Simulation summary

DFT (PBEsol) gives WSiC$_{2}$ (P3m1) a volume of 11.4 Å³ per atom.
SevenNet-0 (machine-learned potential) predicts that Zn$_{3}$Pt$_{3}$Si$_{2}$ (Pmmm) (at p = 8 GPa) (remark: doubtful: it relaxed to a cell whose proportions differ from the given one's by over 8%) has a volume of 13.9 Å³ per atom.
rVV10 gives CoPbH$_{3}$ (Cmcm) a volume of 11.7 Å³ per atom.
PET-MAD-S 1.6 (machine-learned potential) predicts that MgZn$_{2}$S$_{2}$Se (P3m1) (at p = 2 GPa) has a volume of 21.0 Å³ per atom.
DFT (PBE) predicts that HfTi$_{4}$MnNi$_{6}$ (P-3m1) has a volume of 13.7 Å³ per atom.
SevenNet-l3i5 (machine-learned potential) predicts that GaAlS$_{3}$ (R-3) has a volume of 18.1 Å³ per atom.
PBE+D3(BJ) gives NbWMo$_{2}$S$_{8}$ (P3m1) a volume of 17.6 Å³ per atom.
In experiments on PdSb2 (Pa-3), the volume is 22.45 Å³/atom (diffraction). DFT (PBEsol) gives PdSb2 (C2/c) a volume of 24.6 Å³ per atom.
PET-OMAD-S (machine-learned potential) gives MgCd$_{2}$SSe$_{2}$ (Imm2) ((001)-plane biaxial strain: -3.6%) a volume of 25.6 Å³ per atom.
DFT (PBE) predicts that TmSm$_{2}$Fe$_{2}$Si$_{3}$ (Cmcm) has a volume of 18.9 Å³ per atom.
GFN1-xTB (tight binding) predicts that SnSi5C2Ge4 (Cm) (+0.8% uniaxial strain along [100]) has a volume of 19.0 Å³ per atom.
PW91 predicts that In3GaP3As (Pmm2) has a volume of 25.6 Å³ per atom.